Simulation summary

- LaTlI [P-3m1]: DFT (LDA) volume per atom 35.2 Å³/atom
- Y₂AlGaO₆ [P2₁/c]: MACE-MPA-0+D3(BJ) (machine-learned potential) volume per atom 10.7 Å³/atom
- Ru₄CoAl₅ [P4/mmm]: MACE-MPA-0 (machine-learned potential) volume per atom 13.2 Å³/atom
- bismuth oxyselenide (Bi₂O₂Se) [I4/mmm]: r²SCAN+rVV10 volume per atom 18.3 Å³/atom [lab value: volume 18.49 Å³/atom (diffraction)]
- Ba2Bi2O2Te3 [C2/m]: SevenNet-0 (machine-learned potential) volume per atom 31.4 Å³/atom
- TaCuZn2 [P4mm]: DFT (PBEsol) volume per atom 14.0 Å³/atom
- Co₅Cu₂ [C2/m]: DFT (r2SCAN) volume per atom 11.0 Å³/atom
- V₅Ir [Cmmm]: r²SCAN+rVV10 volume per atom 13.1 Å³/atom
- Pb₅SSe₂Te₂ [C2/m]: PET-MAD-S 1.6 (machine-learned potential) volume per atom 31.1 Å³/atom
- SrRh₂SiAs [I4mm]: SevenNet-0 (machine-learned potential) volume per atom 18.6 Å³/atom
- MgNiO3 [Pnma]: DFT (PBEsol) volume per atom 8.8 Å³/atom
- TiPtS3Se [Cm]: r²SCAN+D3(BJ)-ATM volume per atom 20.0 Å³/atom
- Nb₄Ni [Fmmm]: DFT (PBEsol) volume per atom 16.0 Å³/atom
- Cr₂Ir₃Rh₉Pd₂ [Fmm2]: PET-OMat-S (machine-learned potential) volume per atom 14.0 Å³/atom
- LaSc₃N₂O₃ [Cm]: DFT (PBEsol) volume per atom 13.9 Å³/atom
- TaW [P4/nmm]: DFT (PBEsol) volume per atom 16.6 Å³/atom